SrCu3SbO5 (C2/c, no. 15) by r²SCAN -> cell volume per atom 14.8 Å³ per atom
GeSeS (P-4, no. 81) by r2SCAN+rVV10 -> cell volume per atom 25.1 Å³ per atom
vanadium silicide (V4Si) (R-3c, no. 167) by r²SCAN -> cell volume per atom 12.9 Å³ per atom
CuMn2O4 (P-1) by r2SCAN+U -> cell volume per atom 10.9 Å³ per atom; vs measured: CuMn2O4 (Fd-3m): volume 10.25 Å³/atom (diffraction)
monoclinic GaAlO3 by r2SCANh -> cell volume per atom 9.8 Å³ per atom
zirconium gallium silicide (ZrGaSi2) (Pmma, no. 51) by r²SCAN -> cell volume per atom 17.7 Å³ per atom
AuSbO (P21/m, no. 11), no spin by r2SCAN+rVV10 -> cell volume per atom 18.4 Å³ per atom
ZnP2S6 (I-42d, no. 122) by r²SCAN -> cell volume per atom 22.7 Å³ per atom
Ga2TiO2 (P2/m) by r²SCAN -> cell volume per atom 14.9 Å³ per atom
TiTa2O7 (P21/c), no spin by r2SCAN+rVV10 -> cell volume per atom 11.4 Å³ per atom
Zr-Ir-Sn compound Zr2IrSn (P21/c, no. 14), no spin by r²SCAN -> cell volume per atom 21.1 Å³ per atom
Ge2ON2 (C2/m, no. 12) by r²SCAN -> cell volume per atom 10.2 Å³ per atom; vs measured: Ge2ON2 (Cmc21): volume 13.68 Å³/atom (diffraction)